Task: estimate the HSE06 result for zircon-type erbium orthovanadate.
Answer: net magnetization 0.5 μB per atom

Task: estimate the PET-MAD-S 1.6 (machine-learned potential) result for the (10-10) surface of Sc2AlN3 (space group P-3m1) (5.4 Å film).
Answer: E_surf 2.9 J/m^2

Task: estimate the SCAN result for a neutral Te vacancy (next to 2 Bi and 1 Sb) in a sheet of BiSbTe3 (20-atom cell) (remark: doubtful).
Answer: electron affinity χ 4.4 eV

Task: estimate the rigid-ion Morse (force field) result for LiNbO3-type magnesium metasilicate.
Answer: V/N 9 Å³/atom
In experiments on MgSiO3 (Pbca), the volume is 10.39 Å³/atom (diffraction).

Task: estimate the PBEsol result for TiV3Mn4B4 (space group Amm2, #38) (remark: doubtful: the cell and its end members may not have kept one structure).
Answer: enthalpy of mixing ΔH_mix from the Fmmm end members VMnB and TiMnB 2.030 meV/atom

Task: estimate the PBE result for the CrB-type yttrium monosilicide(100) surface (film 8.6 angstroms in thickness).
Answer: mean nearest-neighbor separation 2.697 Å, z_max − z_min of the slab's atomic positions 6.413 Å and minimum interatomic distance 2.403 Å

Task: estimate the PBE result for nitrogen at the oxygen position (next to 2 Hf and 1 Sn) in HfSnO4 (space group Cmmm, #65) (on 1 of 16 sublattice sites).
Answer: net spin magnetisation per cell 1 μB

Task: estimate the MACE-MPA-0 (machine-learned potential) result for La4HfZr2O12 (space group R-3, #148).
Answer: V/N 14 Å³/atom